Simulation summary

optB88-vdW predicts that WPtSe4 [P2/m] (1 GPa) has a volume per atom of 22.2 Å3/atom.
r²SCAN gives Nb2W2As3P5 [Cm] (-2% uniaxial deformation along [010]) a volume per atom of 16.0 Å3/atom.
In the lab, SiO2 (P3221) shows a volume of 12.58 Å³/atom (diffraction). GGA-PBEsol gives α-quartz SiO2 [P3221] a volume per atom of 12.9 Å3/atom.
EAM (force field) gives Fe7Co5Ni2 [P2/m] (+1% uniaxial strain along [001]) a volume per atom of 11.4 Å3/atom.
When MnPtSn (F-43m) is measured, the volume is 20.48 Å³/atom (diffraction). GGA-PBEsol predicts that C1b MnPtSn has a volume per atom of 19.1 Å3/atom.
In the lab, MgCl2 (P-3m1) shows a volume of 22.68 Å³/atom (diffraction). LDA predicts that MgCl2 [Fm-3m] has a volume per atom of 20.5 Å3/atom.
PBE+D3(BJ) predicts that AlB3As4 [Imm2] (remark: doubtful: it relaxed to a cell whose proportions differ from the given one's by over 8%) has a volume per atom of 19.3 Å3/atom.
GGA-PBE predicts that ErCoPb [P63mc] has a volume per atom of 20.7 Å3/atom.
Measurements on Sc (P63/mmc) at ambient pressure find a volume of 24.97 Å³/atom (diffraction). revPBE predicts that hcp Sc [P63/mmc] (1.5 GPa) has a volume per atom of 24.6 Å3/atom.
In experiments on BAs (F-43m), the volume is 13.63 Å³/atom (diffraction). GGA-PBE gives wurtzite BAs [P63mc] a volume per atom of 13.9 Å3/atom.
Experiment gives unstrained Sb2Te3 (R-3m) a volume of 31.24 Å³/atom (diffraction). r2SCAN+D4 predicts that Sb2Te3 [R-3m] ((0001) in-plane biaxial strain of +1%) has a volume per atom of 33.3 Å3/atom.
GGA-PBEsol gives W2MoCrN4 [P3m1] a volume per atom of 9.5 Å3/atom.